Calculated properties

Li5BiO in F-43m, at 8 GPa by PET-OMAD-S+D3(BJ) (machine-learned potential) -> atomic volume 12.9 Å^3/atom
tetragonal Hf2NbTiO8 in P-42m, No. 111 by LDA (remark: doubtful: it includes the strain energy of another functional's geometry) -> ΔH_f -3.54 eV per atom
NbSe2 (niobium diselenide), freestanding sheet by LDA -> density of states N(E) averaged over approximately E_F ± 0.2 eV 0.689 states/eV per atom
BN in Fmm2, -3% uniaxial strain along [001], other dimensions held by rev-vdW-DF2 -> total energy per atom referenced to zero strain 23.50 meV atom⁻¹, uniaxial normal stress (compression negative) -28.37 GPa
Ru2Ir2Cu3Al7 in P4mm, +2.4% biaxial strain in the (100) plane, other dimensions held by PBE -> density of states N(E) averaged over approximately E_F ± 0.4 eV 0.289 states/eV per atom, mean in-plane normal stress in the tension-positive convention 7.787 GPa
hexagonal LaPd2In in P63/mmc, No. 194 by MS2 (remark: doubtful: the average over energy may be far from the value at the Fermi level itself, and can even change the other way) -> density of states N(E) averaged over approximately E_F ± 0.2 eV 0.522 states/eV per atom
orthorhombic ZrSi3C2Ge2 in Amm2, No. 38, under 10 GPa by PBEsol -> density of states N(E) averaged over approximately E_F ± 0.2 eV 0.464 states/eV per atom
orthorhombic InGa3As3Bi in Amm2, No. 38 by PBEsol (remark: without LO-TO splitting) -> highest-frequency Γ mode without LO–TO splitting 247 1/cm
cubic In2LiGe in F-43m, No. 216 by RPBE (remark: doubtful) -> density of states N(E) averaged over approximately E_F ± 0.2 eV 0.538 states/eV per atom, mean magnitude of the group velocity on the Fermi surface 7.534 10⁵ m/s
rutile rhenium dioxide by vdW-DF -> density of states N(E) averaged over approximately E_F ± 0.2 eV 0.659 states/eV per atom
monoclinic InGa2Al3N6 in Cm, No. 8, under uniaxial strain of -0.5% in the [001] direction by r2SCAN -> electron band mass 0.25 m₀
tetragonal strontium titanate in I4/mcm, No. 140, under uniaxial strain of -1% in the [001] direction by r2SCAN (remark: without LO-TO splitting) -> highest-frequency Γ mode without LO–TO splitting 845 1/cm; vs measured: unstrained SrTiO3 (cubic perovskite, Pm-3m): highest zone-centre phonon = 544 cm⁻¹ (single crystal, 300 K, infrared ellipsometry)
NbMoS4 in P-3m1, -1.6% biaxial strain in the (0001) plane by optB88-vdW (remark: doubtful: the average over energy may be far from the value at the Fermi level itself, and can even change the other way) -> density of states N(E) averaged over approximately E_F ± 0.4 eV 0.353 states/eV per atom
monoclinic GeSi5N8 in Pm, No. 6, under uniaxial strain of -1.5% in the [010] direction by GFN1-xTB (tight binding) -> electron band mass 0.89 m₀
PrBC in I4mm by PET-OMat-S (machine-learned potential) -> ΔH_f 0.13 eV per atom
CeRhAg2In3 in P-4m2 by MACE-MPA-0 (machine-learned potential) -> shear modulus (VRH average) 22.08 GPa, Hill-averaged Young's modulus 58.98 GPa, second-order elastic constant C11 92.89 GPa, second-order elastic constant C12 30.24 GPa, second-order elastic constant C13 54.22 GPa, second-order elastic constant C33 75.37 GPa
WC in Fm-3m, -0.5% biaxial strain in the (110) plane by LDA -> density of states N(E) averaged over approximately E_F ± 0.2 eV 0.520 states/eV per atom
cubic PdPtMn2 in F-43m, No. 216 by PBEsol (remark: not the ground state) -> atomic volume 14.3 Å^3/atom
tetragonal GaAl2As3 in I-4m2, No. 119, (001) plane strained biaxially by -2% by GW (G0W0 from PBE) -> calculated band-gap energy 1.89 eV
hexagonal Na2NBr in P-6m2, No. 187 by PBEsol -> density of states N(E) averaged over approximately E_F ± 0.2 eV 0.284 states/eV per atom
FePt2Ni9 in Cmmm, +4.5% biaxial strain in the (001) plane by PBE -> d_max from Fe to its first coordination shell 2.680 Å, ε_zz (z normal to the (001) plane) -5.811 %
monoclinic Ti2CoPtSi2 in P21/m, No. 11, under uniaxial strain of +2.4% in the [100] direction by PBEsol -> density of states N(E) averaged over approximately E_F ± 0.4 eV 0.650 states/eV per atom, total energy per atom referenced to zero strain 5.229 meV atom⁻¹, uniaxial normal stress (compression negative) 5.336 GPa
orthorhombic CsAuTe in Pmma, No. 51, (001) plane strained biaxially by -3.6% by PBEsol (remark: doubtful) -> direction-averaged optical dielectric constant 7.564, long-wavelength index of refraction (isotropic average) 2.750
Li3In in Fm-3m by PBE -> atomic volume 18.3 Å^3/atom
tetragonal In5P4As in I-4, No. 82 by PBEsol -> calculated lowest direct band-gap energy E_dir 0.375 eV
rhombohedral CuScF4 in R-3m, No. 166 by PBE -> atomic volume 12.3 Å^3/atom
monoclinic SnSi4Ge11 in Pm, No. 6, (010) plane strained biaxially by -1% by MACE-MPA-0 (machine-learned potential) -> total energy per atom referenced to zero strain 2.210 meV atom⁻¹, mean in-plane normal stress in the tension-positive convention -1.530 GPa
TiAlAs in Fdd2, +3.6% biaxial strain in the (001) plane, other dimensions held by r2SCAN -> calculated band-gap energy 0.00 eV
rhombohedral Pb3Sn2S2Se3 in R3m, No. 160 by PBE0 (remark: doubtful: the step to a band edge, which was taken from another method's bands, may not hold here) -> calculated lowest direct band-gap energy E_dir 0.585 eV
B2 MgAg in Pm-3m by PBE -> incompressibility 64 GPa; vs measured: bulk modulus = 66.2 GPa (single crystal, 250 K, adiabatic)
SrMnF4 in I4/mcm by PBE -> highest Γ-point phonon frequency of the simulation cell 417.0 1/cm, maximum spin magnetic moment on a single atom 4.108 μB
tetragonal Mn2FeCo in P4mm, No. 99, ε_biax = +1.5% in the (110) plane, all other strains zero by MEAM (force field) -> total energy per atom referenced to zero strain 6.159 meV atom⁻¹, mean in-plane normal stress in the tension-positive convention 5.349 GPa